First-principles data

[Boltzmann equation in r2SCAN, with Sc's mass set to 114.8] Sc2(CN2)3 (space group R-3c), temperature: 300, mass of: Sc, mass: 114.8: relative coherence contribution to the lattice thermal conductivity at room temperature (BTE, r2SCAN, one element's mass changed) = 8.36 %, Γ_4ph/Γ_total of heat-carrying phonons at room temperature (r2SCAN, BTE, mass of one element changed) = 35.7 %, phonon mean free path at 50% cumulative lattice thermal conductivity at room temperature (BTE, r2SCAN, one element's mass changed) = 19.9 nm, lattice thermal conductivity along the a axis at room temperature from the Boltzmann transport equation in r2SCAN with the atomic mass of one element changed = 3.57 W/(m·K), κl,b (300 K, BTE, r2SCAN, mass substitution on one element) = 3.57 W/(m·K), r²SCAN Boltzmann transport lattice thermal conductivity κ_lat along c at room temperature with an artificial mass for one element = 6.03 W/(m·K)
[HSE06] Cu2HgGeTe3Se (space group Cm): calculated band gap = 0.3 eV
[QSGW] Ga4SnSb2Se (space group I-42m): Eg^dir (QSGW) = 0.80 eV
[derived from displacements and Berry phases for the dielectric response (r2SCAN)] Gd3FeO6 (space group Cmc21): mean polar phonon frequency = 228 1/cm
[Meep, on r2SCAN with the gap of HSE06] Sr2Hf3O8 (space group C2/m): metalens zone efficiency at 365 nm = 46.9 %
[r2SCAN+U+rVV10] MnWO4 (space group P2/c): calculated lowest direct bandgap = 2.59 eV
[r2SCAN+D4] alpha-Bi2Te3, temperature: 300: c-axis lattice thermal conductivity at room temperature from the Boltzmann transport equation with r2SCAN = 0.72 W/(m·K) [expt.: thermal conductivity = 1.01 W/(m K) (single crystal, along c, lattice part)]
[r2SCAN+rVV10] BeTe (space group F-43m): ΔHf = -0.5 eV/atom
[r2SCAN] La3Mg7Ir4 (space group C2/m): ΔHf = -0.5 eV/atom
[r2SCAN+rVV10] AuAsS (space group Pca21): shear modulus G = 21 GPa, Young's modulus of elasticity = 55 GPa
[r2SCAN+rVV10, from the Fermi surface] SnAsTe3 (space group R3m): mean plasma energy ħω_p = 3.34 eV
[strained cells' stresses (r2SCAN+rVV10)] AgBe2AlTe4 (space group I-42m), temperature: 900, carriers: electrons, doping: 19: longitudinal modulus M passed to AMSET = 91 GPa
[r2SCAN] (101)-oriented anatase TiO2 surface (space group I41/amd): ionization potential = 7.7 eV [expt.: ionisation energy = 8.07 eV ((101) face, photoelectron spectroscopy)]
[r2SCAN] Pd7Zn (space group Fm-3m): shear modulus G = 51 GPa, Young's modulus of elasticity = 139 GPa
[AMSET without the carriers' screening of phonons (r2SCAN's bands fitted to HSE06's, with spin-orbit coupling)] Sr2Cu2ZrS5 (space group C2/m): hole mobility at 900 K (AMSET) = 3 cm2/V·s, peak thermoelectric power factor (PF) for holes calculated with AMSET at 900 K = 6.9 μW/(cm K²), Seebeck coefficient calculated with AMSET at 900 K and a hole concentration of 10¹⁹ cm⁻³ = 501 μV K⁻¹, maximum p-type thermoelectric figure of merit at 900 K (assumed κL) = 0.47, AMSET hole mobility along the second-best axis at 900 K = 4 cm2/V·s, intrinsic hole–polar-phonon scattering rate at 900 K = 581.2 per ps
[r2SCAN, harmonic] La2ON (space group R-3m): r2SCAN frequency of the lowest optical mode at Γ (negative values denote imaginary frequencies) = 97 1/cm, maximum Γ-point phonon frequency ω_max (r²SCAN, no non-analytic term correction) = 376 1/cm, lowest phonon frequency at cell-doubling wave vectors from r2SCAN (negative values denote imaginary modes) = 68 1/cm, frequency of the leading phonon instability in r²SCAN (negative, 0 if no mode is unstable) = 0 1/cm, phonon cutoff frequency from r2SCAN = 378 1/cm, mode-averaged phonon frequency ω_avg from the r2SCAN meta-GGA = 207 1/cm